Within r2SCAN, Mn2NiMoO6 (space group R3) is found to have a largest spin moment on one atom of 4.450 μB.
LaYMn2O6 (space group P-3m1) was studied in PBE+U, where its largest spin moment on one atom equals 3.906 μB.
4H-barium manganite (space group P6_3/mmc) (under biaxial strain of +3% in the (11-20) plane) was studied in PBE+U (remark: not the ground state), where its largest spin moment on one atom equals 3.079 μB. When BaMnO3 (P63cm) is measured, the ordered moment is 1.31 μB (for Mn, at 1.7 K, by neutron diffraction, on a powder).
A freestanding sheet of chromium tribromide (CrBr3) was studied in PBEsol, where its largest spin moment on one atom equals 2.848 μB.
CoZn3O4 (space group Pm) was studied in HSE06, where its largest spin moment on one atom equals 2.459 μB.
SrFe2P4O14 (space group P-1) (alternating spin-up and spin-down (001) planes) was studied in LDA+U, where its largest spin moment on one atom equals 4.239 μB.
Within PBE+U, Sr2CoSi2O7 (space group P-42_1m) is found to have a largest spin moment on one atom of 2.710 μB. In the lab, it shows an ordered moment of 2.86 μB (single crystal, for Co, 2.3 K, single-crystal neutron diffraction).
Within HSE03, VAsBr (space group Cmmm) (at 2 GPa) is found to have a largest spin moment on one atom of 2.128 μB.
Within PBE+U, Eu2ZnGa6Pb4 (space group I4/mmm) is found to have a largest spin moment on one atom of 6.750 μB.
intermetallic SrCoTl4 (space group Cmcm) was studied in PBE, where its largest spin moment on one atom equals 1.010 μB.
SrY2CoO5 (space group Immm) (spins ferromagnetic) was studied in r2SCAN, where its largest spin moment on one atom equals 1.793 μB.
potassium chromium oxide (K4Cr2O5) (space group C2/c) was studied in r2SCAN, where its largest spin moment on one atom equals 2.620 μB.